DFT results

According to DFT-r2SCAN, AgTeS2 (space group Pmn21) (+2% (010) biaxial strain, out-of-plane dimension fixed) has an elastic strain energy of 3.213 meV atom⁻¹ and an average in-plane stress (tensile positive) of 0.979 GPa.
According to DFT-r2SCAN, Rh21B6Sn2 (space group Fm-3m) has a cell volume per atom of 12.6 Å^3/atom.
At the DFT-HSE06 level, TaNi2B4 (space group Immm) (external pressure of 3 GPa) shows a calculated energy band gap of 0.00 eV.
At the r2SCAN+rVV10 level, Si2H2Cl4 (space group P21/c) (+0.5% uniaxial strain along [001]) (remark: doubtful) shows a hole conductivity effective mass (directional harmonic mean) of 6.365 m_e.
According to PET-OMat-S (machine-learned potential), Sc4AgNi2Li (space group R-3m) has a B_0 of 78 GPa.
At the GW (G₀W₀@r2SCAN) level, post-perovskite Al2O3 shows a calculated minimum direct band gap of 7.467 eV. When Al2O3 (corundum (alpha), R-3c) is measured, the optical gap is 8.8 eV (300 K, optical spectroscopy).
According to SCAN+rVV10, Ni2P (space group I4/mcm) has a cell volume per atom of 11.3 Å^3/atom. Experimentally, Ni2P (P-62m) has a volume of 11.17 Å³/atom (diffraction).
At the DFT-r2SCAN level, Cd7HgS7Se (space group R3m) (+2% uniaxial strain along [0001], other dimensions held) shows a ⟨d_NN⟩ of 2.576 Å, a minimum first-shell coordination distance d_min of Se of 2.658 Å and a maximum first-shell Se–neighbour separation r_max of 2.681 Å.
According to DFT-r2SCAN, Ag2CuNTe4 (space group I-4) has a DOS within ~0.2 eV of E_F of 0.312 states/eV per atom.
According to DFT-r2SCAN, NiLiAs (space group F-43m) (remark: without LO-TO splitting) has a highest-frequency Γ mode without LO–TO splitting of 397 cm-1.
At the rev-vdW-DF2 level, MgSbSe3 (space group R-3) (remark: doubtful) shows an electron band mass of 0.50 m_e.
According to DFT-PBEsol, KLuTe2 (space group R-3m) (on the lattice of KGdTe2) has an elastic stiffness constant C33 of 41.31 GPa, an elastic stiffness constant C44 of 17.01 GPa, a Poisson's ratio from the Hill-averaged bulk and shear moduli of 0.218, a v_L (polycrystal) of 2.927 km s⁻¹, a transverse acoustic velocity v_T in polycrystalline form of 1.758 km s⁻¹ and a Debye temperature derived from elastic moduli of 177.2 K.
According to DFT (LDA), CH7Al3O (space group P-1) has a calculated minimum direct band gap of 1.952 eV.
According to TM, VPd6In (space group P4/mmm) (external pressure of 10 GPa) has a calculated energy band gap of 0.00 eV.
According to DFT-HSE06, Rb3BiAs6Se12 (space group P-3) has an electron band mass of 0.36 m_e.
According to DFT-r2SCAN, Fe3Zn (space group R-3m) (treated as non-magnetic) has a DOS within ~0.4 eV of E_F of 1.443 states/eV per atom and a ΔE relative to the FM-initialized calculation of 724.0 meV per Fe atom.